{"formula": "K₃NdSb₂O₆", "sg": "P3̄m1, No. 164", "xc": "r2SCAN meta-GGA", "remark": "4f levels left out", "theoretical bandgap energy [eV]": 3.29}
{"formula": "AgGeON", "sg": "Pmc21", "xc": "HSE06 hybrid DFT", "theoretical bandgap energy [eV]": 2.00}
{"formula": "Si₅Te₆", "sg": "R3̄m, No. 166", "xc": "r2SCAN+D4", "theoretical bandgap energy [eV]": 0.00}
{"formula": "KReO4", "sg": "I41/a", "xc": "DD-RSH-CAM with spin-orbit coupling", "theoretical bandgap energy [eV]": 7.95}
{"formula": "CaSiO₃", "sg": "I4₁/a, No. 88", "xc": "HSE06 hybrid DFT", "theoretical bandgap energy [eV]": 6.34}
{"formula": "CdGaSbS", "sg": "R3m, No. 160", "xc": "r2SCAN meta-GGA", "theoretical bandgap energy [eV]": 0.52}
{"formula": "AgHg₂AlS₄", "sg": "I4̄2m, No. 121", "xc": "an optimally tuned hybrid with spin-orbit coupling", "theoretical bandgap energy [eV]": 1.91}
{"formula": "SmAlH₆", "sg": "R3̄m, No. 166", "xc": "HSE06+D3", "remark": "4f levels left out", "theoretical bandgap energy [eV]": 3.12}
{"formula": "B1 BaO", "xc": "r2SCANh", "theoretical bandgap energy [eV]": 3.11, "measured": "band gap = 4.0 eV (rocksalt)"}
{"formula": "cubic EuF₂", "xc": "HSE06 hybrid DFT", "theoretical bandgap energy [eV]": 2.45}
{"formula": "PbGeTeO6", "sg": "P312", "xc": "DD-RSH-CAM with spin-orbit coupling", "theoretical bandgap energy [eV]": 4.50}
{"formula": "CdS", "sg": "P6₃mc, No. 186", "xc": "an optimally tuned hybrid with spin-orbit coupling", "theoretical bandgap energy [eV]": 2.69, "measured": "CdS (wurtzite, zincblende): band gap = 2.42 eV (300 K, direct)"}
{"formula": "Ti₃Sn₂O₁₀", "sg": "Cmm2, No. 35", "xc": "evGW0", "theoretical bandgap energy [eV]": 3.97}
{"formula": "InGeS₃", "sg": "R3̄, No. 148", "xc": "r2SCAN+rVV10", "theoretical bandgap energy [eV]": 1.49}
{"formula": "ThOSe", "sg": "P4/nmm", "xc": "HSE06 hybrid DFT", "theoretical bandgap energy [eV]": 1.57, "measured": "band gap = 1.65 eV (single crystal, single-crystal optical absorption)"}
{"formula": "Mg₂CdO₃", "sg": "P3̄m1, No. 164", "xc": "DD-r2SCANH with spin-orbit coupling", "theoretical bandgap energy [eV]": 4.91}
{"formula": "HP-Bi2O3", "sg": "P31c", "xc": "r2SCAN+rVV10", "theoretical bandgap energy [eV]": 2.04, "measured": "Bi2O3 (β): band gap = 2.75 eV (powder, particles about 150 nm)"}
{"formula": "In₆TeO₁₂", "sg": "R3̄, No. 148", "xc": "HSE06 hybrid DFT", "theoretical bandgap energy [eV]": 2.87}
{"formula": "Y₂AuSi₃", "sg": "Fddd, No. 70", "xc": "r2SCAN meta-GGA", "theoretical bandgap energy [eV]": 0.00}
{"formula": "CaRuO4", "sg": "P-1", "xc": "r2SCAN meta-GGA", "theoretical bandgap energy [eV]": 0.86}
{"formula": "LiSnCl₃", "sg": "R3c, No. 161", "xc": "r2SCAN meta-GGA", "theoretical bandgap energy [eV]": 4.15}
{"formula": "Sr₄Al₆O₁₂Se", "sg": "I4̄3m, No. 217", "xc": "HSE06 hybrid DFT", "theoretical bandgap energy [eV]": 4.12}
{"formula": "ordered Ba₁.₅Sr₀.₅CaWO₆", "sg": "Pm, No. 6", "xc": "HSE06 hybrid DFT", "theoretical bandgap energy [eV]": 4.41}
{"formula": "Pd₂AgAl", "sg": "P4/mmm, No. 123", "xc": "r2SCAN meta-GGA", "theoretical bandgap energy [eV]": 0.00}